With GAM, we obtain for rock-salt TlCl in Fm-3m (+1% biaxial strain in the (110) plane) a volume of 36.5 Å³/atom. In experiments on unstrained TlCl (Pm-3m), the volume is 29.68 Å³/atom (diffraction).